| Compound | Space group | experiment | Theory | Aggregate compressional wave velocity V$_P$ [km/s] | v$_t$ (polycrystal) [km/s] | Debye temperature from elastic constants [K] |
|---|---|---|---|---|---|---|
| rocksalt sodium hydride | - | - | DFT-LDA | 6.132 | 3.848 | 537.7 |
| PdPt$_5$AlIn | Immm | - | DFT (PBEsol) | 4.517 | 2.221 | 299.7 |
| Zr$_6$C$_3$N | C2 | - | DFT (PBEsol) | 7.052 | 4.184 | 558.5 |
| Ta$_2$V$_4$FeIr | Pm | - | DFT (PBEsol) | 5.730 | 3.094 | 427.0 |
| Ir$_4$Cu$_3$Pd | C222 | - | DFT (PBEsol) | 5.000 | 2.515 | 355.4 |
| SnGe$_7$Te$_4$ | Cm | - | r2SCAN+rVV10 | 3.387 | 1.920 | 207.7 |
| Pd$_3$Ag$_2$S | P4$_1$32 | Debye temperature 230 K (single crystal, calorimetric, T^3 term of low-temperature heat capacity in 1 T) | PET-OMAD-S (machine-learned potential) | 4.108 | 1.753 | 236.6 |
| GaAlInN3 | Cc | - | MACE-MPA-0+D3(BJ) (machine-learned potential) | 7.079 | 3.902 | 561.5 |
| HfS$_2$ (hafnium disulfide) | Fd$\bar{3}$m | - | MACE-MPA-0 (machine-learned potential) | 3.870 | 2.259 | 261.0 |
| LaY$_5$C$_3$Se$_3$ | Cm | - | DFT (PBEsol) | 5.633 | 3.321 | 402.0 |
| V$_6$IrAu | Pm$\bar{3}$ | - | PET-OMat-S (machine-learned potential) | 5.637 | 2.983 | 411.5 |
| LaSc$_3$Co$_4$Ge$_2$Si$_2$ | I4mm | - | DFT (PBEsol) | 4.783 | 2.425 | 319.6 |
| Rb$_2$IrO$_2$F$_4$ | C2/m | - | DFT (PBEsol) | 2.738 | 1.481 | 193.6 |
| L12 CrNi$_3$ | Pm$\bar{3}$m | - | PET-OMat-S (machine-learned potential) | 6.022 | 3.375 | 501.3 |
| NiPd3Au2Zn2 | Fmmm | - | r2SCAN meta-GGA | 4.215 | 1.921 | 263.3 |
| rock-salt PbSe | Fm-3m | longitudinal speed of sound 3220 m/s (NaCl type), transverse speed of sound 1760 m/s, or 1.76 km/s (NaCl type), Debye temperature 138 K (cubic, single crystal) | r2SCAN meta-GGA | 3.359 | 1.914 | 205.0 |
| rock-salt InN | Fm-3m | InN (wurtzite, P63mc): Debye temperature 660 K (calorimetric, calorimetry) | r2SCAN meta-GGA | 6.269 | 3.599 | 510.6 |
| LiTaCoAl | F-43m | - | r2SCAN meta-GGA | 5.973 | 3.573 | 502.7 |
| Hf$_3$TiTa$_4$Cr$_4$ | P2/m | - | DFT (PBEsol) | 4.505 | 2.181 | 288.1 |
| Li$_3$AcAsP | C2/m | - | DFT (PBEsol) | 4.598 | 2.824 | 346.9 |
| V$_2$Ni$_3$ | Cmcm | - | DFT (PBEsol) | 6.284 | 3.099 | 461.5 |
| Li$_3$TeF | Pm$\bar{3}$m | - | DFT-LDA | 4.885 | 2.973 | 406.9 |
| Pd$_4$Ni$_4$SnGe$_3$ | Fmm2 | - | DFT (PBEsol) | 4.832 | 2.063 | 288.8 |
| Ti$_3$Ru$_3$Ir$_2$PtSn$_3$ | Imm2 | - | DFT (PBEsol) | 5.293 | 2.733 | 365.8 |